IGZO (space group No. 160), -4.5% strain along the [11-20] axis, no transverse cell relaxation
functional: optPBE-vdW
E(ε) − E(0): 19.71 meV/atom
σ_uniaxial (tensile > 0): -11.55 GPa

Y2Ag2Sn (space group P2/m)
functional: HISS
computed band gap: 0.00 eV

BeZnSn2P2As2 (space group No. 1)
functional: r²SCAN+SOC
remark: doubtful: it includes the strain energy of another functional's geometry
formation energy from the elements: -0.26 eV/atom

Zr6PtSi2 (space group P-62m)
functional: mBEEF
volume: 19.7 Å³/atom

Sc3AsS2Se4 (space group Cm), +1.5% uniaxial strain along [010]
functional: HSE03
computed minimum direct band gap: 1.496 eV

InBi2AsTa4O16 (space group No. 1)
functional: r2SCAN
remark: doubtful
m_h* (harmonic average over directions): 3.501 mₑ

Sc2ZnAl3 (space group No. 166)
functional: HSE03+SOC
density of states within about 0.2 eV of the Fermi energy: 0.581 states/eV per atom

Y6WO12 (space group No. 148), +3% isotropic strain within the (11-20) plane
functional: PBEsol
E(ε) − E(0): 17.47 meV/atom
average in-plane stress (tensile positive): 6.695 GPa

SrCu2SiS4 (space group No. 121)
functional: PET-MAD-S 1.6 (machine-learned potential)
bulk modulus: 65 GPa

Zn3Al (space group No. 12)
functional: optB88-vdW
remark: without LO-TO splitting
top zone-centre optical mode: 286 1/cm

SrGe2Se3 (space group No. 164)
functional: SCAN
formation energy from the elements: -0.81 eV/atom

Be2CdSe3 (space group Cc)
functional: HISS
computed band gap: 3.78 eV

lithium arsenide (space group No. 225)
functional: PBEsol
mass density: 2.832 g/cm3
nearest-neighbor distance averaged over all atoms: 2.632 Å
lattice constant a: 6.078 Å
average distance from As to its 8 nearest neighbors: 2.632 Å
observed: a = 6.214 Å (powder X-ray diffraction); Li3As (hexagonal, P63/mmc): density = 2.42 g/cm³ (calculated from crystal structure)

Bi3O4I (space group No. 123)
functional: SevenNet-0 (machine-learned potential)
G_VRH: 21.94 GPa
aggregate Young's modulus Y (VRH): 57.30 GPa
elastic constant C11: 109.5 GPa
elastic constant C12: 68.54 GPa
elastic constant C13: 19.87 GPa
elastic constant C33: 56.26 GPa

ScCu2Au2Sn (space group No. 44)
functional: r2SCAN
remark: doubtful: the cell and its end members may not have kept one structure
formation energy referenced to the F-43m phases of ScCu4Sn and ScAu4Sn: -46.61 meV/atom

Ta2NbVN4 (space group No. 25)
functional: HSE06
density of states within about 0.2 eV of the Fermi energy: 0.032 states/eV per atom